Simulation summary

Q: What does r2SCAN+rVV10 give for AuFe2KTe4 (P2, no. 3)?
A: The maximum magnetic moment on an individual atom is 3.32 μB, the spontaneous magnetization is 0.00 T and the E(lowest non-FM order) − E(FM) is -222 meV per magnetic atom.

Task: estimate the r2SCAN+rVV10 result for Au2CsP (R-3m, no. 166).
Answer: magnetic moment 0.00 μB/atom

Q: What does DFT (r2SCAN) give for CuGaI4 (I-4, no. 82)?
A: The bulk modulus is 9 GPa.

Q: What does r2SCAN+rVV10 give for F12PdSb2 (R-3, no. 148) (remark: the magnetic order is undecided)?
A: The maximum magnetic moment on an individual atom is 1.46 μB, the spontaneous magnetization is 0.00 T and the E(lowest non-FM order) − E(FM) is 0.0 meV per magnetic atom.

Q: What does hybrid DFT (HSE06) give for CuKS3Zn2 (P4_2/mmc, no. 131)?
A: The calculated E_gap is 1.71 eV.

Q: What does DFT (PBE) give for defect chalcopyrite Al2CdS4?
A: The formation energy from the elements is -0.98 eV atom⁻¹.

Q: What does DFT (PBE) give for Sc3Ti3Al2Ge2 (P4mm)?
A: The calculated E_gap is 0.00 eV.

Task: estimate the DFT (r2SCAN) result for Al9N7O3 (R3m, no. 160).
Answer: bulk modulus 213 GPa

Task: estimate the r2SCAN+rVV10 result for KFeTeO6 (Imma).
Answer: formation energy from the elements -1.35 eV atom⁻¹

Q: What does r2SCAN+rVV10 give for Ca2I6Zr (P2/m, no. 10)?
A: The volume per atom is 37.8 Å^3/atom.

Task: estimate the DFT (r2SCAN) result for AsAuK2 (Cmcm, no. 63).
Answer: mass density 4.92 g cm⁻³, decomposition energy (negative if stable) -56 meV atom⁻¹ and cohesive energy per atom 2.62 eV atom⁻¹

Task: estimate the r2SCAN+rVV10 result for LiCuFe2Se4 (I-4).
Answer: magnetic moment 0.00 μB/atom

Q: What does r2SCANh give for BrCuO2Pb (P2_1/m, no. 11)?
A: The mass density is 6.27 g cm⁻³ and the decomposition energy (negative if stable) is 156 meV atom⁻¹.

Task: estimate the DFT (r2SCAN) result for La4PtSi4Sr (Cmcm, no. 63).
Answer: magnetic moment 0.00 μB/atom

Q: What does DFT (r2SCAN) give for CdF4Na2 (Cmmm, no. 65)?
A: The calculated minimum direct band gap is 4.93 eV.

Task: estimate the DFT (r2SCAN) result for Al5Rh6Si2 (R-3m, no. 166).
Answer: formation energy from the elements -0.98 eV atom⁻¹

Q: What does DFT (r2SCAN) give for GdRu4Si3W (P4/nmm, no. 129)?
A: The modulus of elasticity in shear is 96 GPa and the modulus of elasticity is 249 GPa.

Q: What does DFT (r2SCAN) give for MoPt2-type Pt2V?
A: The volume per atom is 14.4 Å^3/atom.
Experimentally, it has a volume of 14.39 Å³/atom (diffraction).

Q: What does r2SCAN+rVV10 give for HRbTe2Ti2 (P4/mmm, no. 123)?
A: The maximum magnetic moment on an individual atom is 0.08 μB, the spontaneous magnetization is 0.02 T and the absolute spin polarisation at the Fermi level is 14 %.

Q: What does DFT (r2SCAN) give for Br5RbZr4 (P2_1/m, no. 11)?
A: The mass density is 4.64 g cm⁻³, the decomposition energy (negative if stable) is 33 meV atom⁻¹, the cohesive energy per atom is 4.32 eV atom⁻¹ and the N(E_F) is 0.08 per eV per atom.

Task: estimate the r2SCAN+rVV10 result for Rb2MgSiS4 (F222).
Answer: mass density 2.60 g cm⁻³, decomposition energy (negative if stable) 34 meV atom⁻¹ and cohesive energy per atom 3.96 eV atom⁻¹

Q: What does r2SCAN+rVV10 give for SbAs7 (P1)?
A: The mass density is 5.42 g cm⁻³ and the cohesive energy per atom is 2.98 eV atom⁻¹.

Task: estimate the r2SCAN+U+rVV10 result for ordered W0.5Mo0.5Cl3 (R3, no. 146).
Answer: magnetic moment 0.00 μB/atom

Task: estimate the DFT (r2SCAN) result for Ca3Lu4O9 (C2/m, no. 12).
Answer: bulk modulus 139 GPa

Q: What does DFT (r2SCAN) give for Cl4MnRb2 (Pbam, no. 55)?
A: The formation energy from the elements is -1.97 eV atom⁻¹.

Q: What does DFT (PBE) give for As2CrSr (P2_1/m, no. 11)?
A: The mass density is 5.35 g cm⁻³, the decomposition energy (negative if stable) is 43 meV atom⁻¹, the cohesive energy per atom is 3.52 eV atom⁻¹ and the N(E_F) is 0.53 per eV per atom.

Q: What does DFT (r2SCAN) give for BBaF3O (P2_1/c, no. 14)?
A: The mass density is 4.72 g cm⁻³, the decomposition energy (negative if stable) is -24 meV atom⁻¹ and the cohesive energy per atom is 5.85 eV atom⁻¹.

Q: What does DFT (PBE) give for BiCs (I4_1/a, no. 88)?
A: The formation energy from the elements is -0.40 eV atom⁻¹.

Q: What does r2SCAN+rVV10 give for BaCl6Te (P6_3/m, no. 176)?
A: The volume per atom is 30.9 Å^3/atom.

Q: What does r2SCAN+rVV10 give for NaO6OsTe (P2/c, no. 13)?
A: The mass density is 6.27 g cm⁻³ and the cohesive energy per atom is 4.55 eV atom⁻¹.

Task: estimate the r2SCAN+rVV10 result for BaZn2Ge2 (I4/mmm).
Answer: calculated E_gap 0.00 eV

Task: estimate the DFT (r2SCAN) result for Cs2Li2FeO4 (C2/m).
Answer: maximum magnetic moment on an individual atom 2.82 μB, spontaneous magnetization 0.00 T and E(lowest non-FM order) − E(FM) -7 meV per magnetic atom